DFT results

With r2SCAN, we obtain for B3 Mn1 V1 [Cmcm] a magnetic moment of 0.00 μB per atom.
Calculations on Cs1 Li1 O4 Te1 [I-4] with HSE06 yield a formation energy of -1.45 eV per atom.
Calculations on HgCr2O4 [Fd-3m] with r2SCAN+rVV10 yield a density of 7.54 g/cm³, an energy above competing phases of 40 meV/atom and a cohesive energy of 4.69 eV/atom. As measured, it has a density of 7540 kg/m³ (cubic F).
With r2SCAN+rVV10, we obtain for Ag1 Cl2 Cs1 [P4/mbm] a formation energy of -1.47 eV per atom.
Calculations on Pd1 Pt1 Se2 [P4_2/m] with r2SCAN yield a volume of 19.9 Å³ per atom.
Calculations on Pt1 Si1 Sr1 [P2_13] with r2SCAN yield a density of 7.48 g/cm³, a cohesive energy of 5.14 eV/atom and a states at Fermi level of 0.17 per eV per atom.
With r2SCAN+U, we obtain for Fe1 Mo2 O4 [Cmcm] a density of 6.60 g/cm³ and an energy above competing phases of 87 meV/atom.
Calculations on CsNdMo2O8 [Pccm] with r2SCAN+rVV10 yield a volume of 16.5 Å³ per atom.
With r2SCAN, we obtain for FeOsSi2 [P4/mmm] a magnetic moment of 0.00 μB per atom.
Calculations on LiCoO2 [Fd-3m] with HSE06 yield a computed band gap of 4.39 eV.
Calculations on alpha-quartz silica [P3_221] with r2SCAN yield a volume of 12.6 Å³ per atom. Measurements on it find a volume of 12.56 Å³/atom (diffraction).
Calculations on Cr1 O6 Sr2 Tc1 [Cmc2_1] with r2SCAN+U yield a largest atomic moment of 2.21 μB, a magnetisation of 0.09 T, a size of the spin polarisation at Fermi level of 100 % and a lead of parallel spins over the best other order of -143 meV per magnetic atom.